Simulation summary

Measurements on Sn (I41/amd) find a volume of 27.06 Å³/atom (298 K, diffraction). Within PBE+D3, tin [No. 96] is found to have a volume of 31.1 Å³/atom. Within B3LYP, SnGeSi2O8 [No. 6] is found to have a computed band gap of 4.13 eV. Measurements on InP (F-43m) find a Debye temperature of 425 K (quoted as acoustic-phonon Debye temperature, approximate). Within PBE, WZ indium phosphide is found to have an elastic Debye temperature of 288.6 K. Within PBE, Mg3ZnO4 [Pm-3m] (+2% biaxial strain in the (001) plane, other dimensions held) is found to have an energy relative to the unstrained cell of 7.746 meV/atom and a mean in-plane stress, positive in tension of 6.370 GPa. BaSrZr2O6 [No. 225] (+3.38% [110]/[001] shear strain) was studied in PBEsol, where its energy relative to the unstrained cell equals 4.226 meV/atom and its shear stress equals 2.796 GPa. AuInNF [R3m] was studied in PBE+D3, where its density of states within about 0.2 eV of the Fermi level equals 0.333 states/eV per atom and its mean Fermi velocity equals 1.853 10⁵ m/s. Within MACE-MPA-0 (machine-learned potential), Ti2N2O [No. 36] is found to have a bulk modulus of 69 GPa. WTiO4 [No. 65] was studied in PET-OMat-S (machine-learned potential) (remark: doubtful: it relaxed to a cell whose proportions differ from the given one's by over 8%), where its lowest optical phonon at the zone centre (negative if imaginary) equals -255.1 cm⁻¹. NaNiAsO4 [R-3] was studied in PBE+U, where its volume equals 13.9 Å³/atom. Hf2CN [P4/mmm] (-2.4% biaxial strain in the (001) plane, other dimensions held) was studied in revTPSS, where its density of states within about 0.2 eV of the Fermi level equals 0.210 states/eV per atom, its mean Fermi velocity equals 9.274 10⁵ m/s, its energy relative to the unstrained cell equals 32.74 meV/atom and its mean in-plane stress, positive in tension equals -19.44 GPa. rock-salt yttrium phosphide [No. 225] was studied in MACE-MPA-0 (machine-learned potential), where its bulk modulus equals 93 GPa. Within PET-OMAD-S (machine-learned potential), PdCoSi2 [No. 11] (under uniaxial strain of +2.25% in the [100] direction) is found to have a volume of 13.0 Å³/atom.